- 1T-vanadium disulfide, keeping the TiS2 lattice: DFT (LDA) (remark: without LO-TO splitting) highest zone-center phonon 371 cm-1 [expt.: unstrained VS2 (P-3m1): highest zone-centre phonon = 390 cm⁻¹ (powder, 5 K, far-infrared absorption in a CsI pellet)]
- Ga4PSb3 in P-4m2: DFT-PBEsol (remark: without LO-TO splitting) highest zone-center phonon 309 cm-1
- InGaP2 in R3m, on the lattice of InGaAs2: DFT-PBE (remark: without LO-TO splitting) highest zone-center phonon 284 cm-1 [expt.: unstrained InGaP2 (alloy, F-43m): highest zone-centre phonon = 372 cm⁻¹ (infrared transmission)]
- TiV2NbO8 in Immm: SevenNet-0 (machine-learned potential) (remark: without LO-TO splitting) highest zone-center phonon 690 cm-1
- RbAgF3 in Pm-3m: DFT (LDA) (remark: without LO-TO splitting) highest zone-center phonon 478 cm-1 [expt.: RbAgF3 (tetragonal distorted perovskite, I4/mcm): highest zone-centre phonon = 477 cm⁻¹ (powder, 300 K, Raman)]
- AlB3N2As2 in P3m1: GFN1-xTB (tight binding) (remark: without LO-TO splitting) highest zone-center phonon 856 cm-1
- MgSn3 in P63/mmc: PET-OMat-S (machine-learned potential) (remark: without LO-TO splitting) highest zone-center phonon 153 cm-1
- β-indium monoselenide, +1.5% biaxial strain parallel to (0001): PBE+D3(BJ) (remark: without LO-TO splitting) highest zone-center phonon 218 cm-1 [expt.: unstrained InSe (P63/mmc): highest zone-centre phonon = 227 cm⁻¹ (micro-Raman at room temperature)]
- lanthanum lutetium oxide in P3m1, -0.8% biaxial strain parallel to (0001): DFT-PBE (remark: without LO-TO splitting) highest zone-center phonon 510 cm-1
- hexagonal molybdenum phosphide, -3% biaxial strain parallel to (10-10): DFT-PBE (remark: without LO-TO splitting) highest zone-center phonon 425 cm-1 [expt.: unstrained MoP (P-6m2): highest zone-centre phonon = 409 cm⁻¹ (single crystal, Raman at room temperature)]
- MgCo2O3 in P3m1: rigid-ion Morse (force field) (remark: not the ground state; without LO-TO splitting) highest zone-center phonon 646 cm-1
- CdZnGeO4 in Imma: MACE-MPA-0 (machine-learned potential) (remark: without LO-TO splitting) highest zone-center phonon 684 cm-1
- Bi2Te2S, sheet, +3.6% uniaxial strain along a shortest lattice vector, other dimensions held: DFT-PBE (remark: without LO-TO splitting) highest zone-center phonon 210 cm-1
- AlNbRu2 in P4/mmm: DFT-PBE (remark: without LO-TO splitting) highest zone-center phonon 360 cm-1
- NbZrN2 in P4/mmm: DFT-PBEsol (remark: without LO-TO splitting) highest zone-center phonon 533 cm-1
- VWGe2Si2 in Amm2: PET-OMat-S (machine-learned potential) (remark: without LO-TO splitting) highest zone-center phonon 334 cm-1